HSE06 gives PtNi2Zn in I-4m2 a volume of 12.8 Å³ per atom.
r2SCAN+rVV10 predicts that CdZn₄Te₅ in P3m1 has a volume of 29.4 Å³ per atom.
LDA gives Mg2YSi2 in P4/mmm a volume of 19.3 Å³ per atom.
HSE06 predicts that BaSrCaRuO₆ in I4̄ has a volume of 14.0 Å³ per atom.
r2SCAN gives NaScPb2O6 in R3 a volume of 13.3 Å³ per atom.
MACE-MPA-0 (machine-learned potential) gives AgCoP in F4̄3m a volume of 14.8 Å³ per atom.
r2SCAN+D3(BJ) predicts that Sn2TeSe4S2 in C2 has a volume of 25.9 Å³ per atom.
HSE12+SOC predicts that SrMgAuSi₂ in F222 has a volume of 20.3 Å³ per atom.
SOGGA11 gives MgCdHg₂Se₄ in I4̄2m a volume of 31.2 Å³ per atom.
HSE06 gives CuIn₄AlTe₈ in P4̄2m a volume of 34.4 Å³ per atom.
rSCAN gives ScZr2MgN in P4/mmm a volume of 18.3 Å³ per atom.
PBEsol gives monoclinic BaCO3 in P21/m a volume of 15.4 Å³ per atom. Measurements on BaCO3 (Pnma) find a volume of 15.23 Å³/atom (298 K, diffraction).
PET-OMat-S (machine-learned potential) predicts that FeWB₄ in Immm has a volume of 8.3 Å³ per atom.
PET-OMat-S (machine-learned potential) predicts that KMnSe₂ in I4̄m2 has a volume of 27.0 Å³ per atom.
r2SCAN+D3(BJ) gives SbTeBr in P2₁/m a volume of 34.0 Å³ per atom.
PET-OMAD-S (machine-learned potential) predicts that Sc₆Sn₂N in Fm3̄m has a volume of 19.4 Å³ per atom.
HISS gives YTiPdCu in F-43m a volume of 19.2 Å³ per atom.
OFR2 predicts that Co₆Zn₃Si₂Ge in Cmmm has a volume of 11.0 Å³ per atom.
r2SCAN+rVV10 predicts that Li₂Al in Cmmm has a volume of 16.3 Å³ per atom.
HSE06 gives BaLaAu₄ in Cmmm a volume of 26.8 Å³ per atom.
BLYP predicts that L12 TiRh₃ has a volume of 14.9 Å³ per atom. Experiment gives it a volume of 13.96 Å³/atom (diffraction).
PBEsol predicts that Na₂SiGeH₆ in Pm has a volume of 12.8 Å³ per atom.
vdW-DF2 predicts that Mg2HgZnS4 in R3m has a volume of 24.2 Å³ per atom.
PBEsol predicts that CaZnSi in C2/m has a volume of 19.1 Å³ per atom.
mBEEF predicts that Sr3CdS4 in Pm-3m has a volume of 26.5 Å³ per atom.
LDA predicts that Au₃Sn₂In in P6̄m2 has a volume of 21.5 Å³ per atom.
HSE06 predicts that TiCoAl in I4mm (-1.5% strain applied along the [001] axis) has a volume of 13.2 Å³ per atom.
AM05 gives Cs₂CdGeS₄ in I4̄ a volume of 31.0 Å³ per atom.
HSE06 predicts that YZnSn2 in P4/nmm has a volume of 23.2 Å³ per atom.
r2SCAN predicts that LaCuAl₂Ga in Fmm2 has a volume of 19.3 Å³ per atom.
r2SCAN gives L10 MnPd in P4/mmm (-1.5% uniaxial strain along [110]) a volume of 14.9 Å³ per atom. Measurements on unstrained MnPd (P4/mmm) find a volume of 14.84 Å³/atom (diffraction).
PBEsol gives Cs₂SeF₂Cl₄ in I4/mmm (+2.25% strain applied along the [110] axis) a volume of 28.5 Å³ per atom.